* CdAg2GeS4 (space group I-4, #82), +0.75% equibiaxial strain in (001): DFT-HSE06 mean atomic volume 23.4 Å³ per atom
* chalcopyrite InCuS2 (space group I-42d, #122): DFT-r2SCAN mean atomic volume 21.2 Å³ per atom; vs experimental value: volume 21.04 Å³/atom (diffraction)
* SnZrSr2O6 (space group Pm, #6): DFT-PBEsol mean atomic volume 18.2 Å³ per atom
* CdCaO2 (space group R-3m, #166): DFT-r2SCAN mean atomic volume 13.3 Å³ per atom